When monoclinic Ga₃BAsSb₂P (Pm) is calculated with DFT-HSE06 (remark: doubtful), the calculated band gap E_g is 0.3 eV.
When monoclinic NbOCl₂Br (C2/m) is calculated with HSE06+D3(BJ), the lowest zone-center optical phonon frequency (negative if imaginary) is -163.9 1/cm.
When trigonal Hf₂TaSe₄Te₂ (P3m1) (-0.5% strain applied along the [11̄00] axis) is calculated with HSE06+D3(BJ), the calculated band gap E_g is 0.0 eV.
When tetragonal Cu₃AlS₄ (I4̄2m) (+0.75% strain applied along the [001] axis) is calculated with DFT-PBEsol, the DOS within ~0.2 eV of E_F is 0.662 states/eV per atom, the E_strain is 0.115 meV atom⁻¹ and the stress along the uniaxial loading direction (positive for tension) is 0.365 GPa.
When tetragonal Mn₂B (I4/mcm) is calculated with rSCAN (remark: doubtful: it includes the strain energy of another functional's geometry), the ΔH_f is -0.2 eV/atom. As measured, it has a formation enthalpy of -91.6 kJ/mol (tetragonal, 298 K).
When tetragonal LiBiW₂O₈ (I4̄) is calculated with WC, the ΔH_f is -2.1 eV/atom.
We ran DFT-PBEsol on tetragonal CaWO₄ (-2% strain applied along the [001] axis) and found that its calculated band gap E_g is 4.1 eV.
We ran DFT-PBEsol on tetragonal AgZn₂GaTe₄ (I4̄2m) (remark: doubtful) and found that its total (electronic + ionic) dielectric constant is 13.
When Ba2CuAuO4 (P4/mmm) (-2% biaxial strain in the (100) plane) is calculated with DFT-HSE06 (remark: doubtful: the cells may be in different spin or electronic states, so their differences needn't come from the stated change), the magnetic moment is 0.1 μB per atom.
When tetragonal CsPb₂F₅ (I4/mmm) (+0.8% strain applied along the [100] axis) is calculated with DFT-HSE06, the calculated band gap E_g is 4.8 eV.
When monoclinic Mg₂Ge₂AsP₃ (C2) is calculated with DFT-r2SCAN, the calculated band gap E_g is 1.7 eV.
When TiO₂(B) (C2/m) (-0.5% strain applied along the [010] axis) is calculated with DFT-PBEsol, the average volume per atom is 12 Å3/atom. In the lab, unstrained TiO2 (P42/mnm) shows a volume of 10.40 Å³/atom (diffraction).